* Rh3P (space group Cmcm): r²SCAN formation energy per atom -0.5 eV per atom
* rutile-type CaBr2, spin polarization neglected: GGA-PBE cell volume per atom 35 Å^3/atom; vs expt.: CaBr2 (Pnnm): volume = 32.74 Å³/atom (diffraction)
* MoIrO4 (space group P-42_1m, No. 113): GGA-PBE formation energy per atom -1.3 eV per atom
* NiAs-type MnTe: r²SCAN linear response, Monte Carlo T_N (linear response) 388 K; vs expt.: Néel temperature = 307 K (NiAs (B8_1) type, from susceptibility maximum, resistivity and specific heat anomalies)
* Rb4CoO2F3 (space group Cmmm): r²SCAN largest local moment 2.70 Bohr magnetons, magnetisation μ0M 0.00 T, ferromagnetic stabilization energy relative to the lowest competing magnetic order -3 meV per magnetic atom
* CdMgTe2 (space group R3m, No. 160): r²SCAN mass density 4.71 g/cm^3, energy above the lowest-energy combination of other phases 2 meV per atom, atomization energy per atom 2.64 eV per atom
* ZrPa2O6S (space group P-3m1, No. 164): r²SCAN+rVV10 calculated smallest direct gap 2.53 eV
* CrLi3O4 (space group P-43m, No. 215): r²SCAN+U magnetic moment 0.0 μB/atom
* Ir5CoMgU (space group P4/mmm, No. 123): GGA-PBE magnetic moment 0.2 μB/atom
* Li2BeN4H8 (space group I-42m, No. 121): HSE calculated Eg 4.7 eV
* ZnCo2Mn3Sb3 (space group Imm2, No. 44): r²SCAN cell volume per atom 18 Å^3/atom
* rutile-type NiF2: r²SCAN calculated smallest direct gap 3.09 eV; vs expt.: band gap = 9.0 eV
* EuNbO3 (space group Pm-3m): GGA-PBE magnetic moment 1.4 μB/atom
* Fe4Li5Na3O12 (space group C2/m, No. 12): r²SCAN+U calculated Eg 1.2 eV
* Ni2Co3Y (space group P6/mmm, No. 191): r²SCAN bulk modulus 137 GPa
* RbAlGe3O8 (space group P-1): r²SCAN+rVV10 formation energy per atom -2.2 eV per atom